First-principles data

| Formula | Space group | System | Theory | Remark | Result | measured |
|---|---|---|---|---|---|---|
| Cu2NiSn | P4/mmm, no. 123 | - | DFT-r2SCAN | - | formation energy per atom 0.0 eV per atom | Cu2NiSn (alloy, Fm-3m): formation enthalpy = -56.39 kJ/mol (298 K, tin solution drop calorimetry) |
| Mo2C | P-3m1 | - | PET-MAD-S 1.6 (machine-learned potential) | - | formation energy per atom -0.1 eV per atom | Mo2C (hexagonal, P63/mmc): formation enthalpy = -11 kcal/mol |
| ordered ZrSe0.75S1.25 | Cm, no. 8 | - | r2SCAN+D3(BJ) | - | hole conductivity effective mass (directional harmonic mean) 0.323 m_e; highest Gamma-point phonon wavenumber of the calculated cell 333.2 1/cm; formation energy referenced to the P63mc phases of ZrS2 and ZrSe2 2.731 meV per atom | - |
| B19 VPt | - | +3% strain applied along the [001] axis | PET-OMAD-S (machine-learned potential) | without LO-TO splitting | top zone-centre optical mode 246 1/cm | - |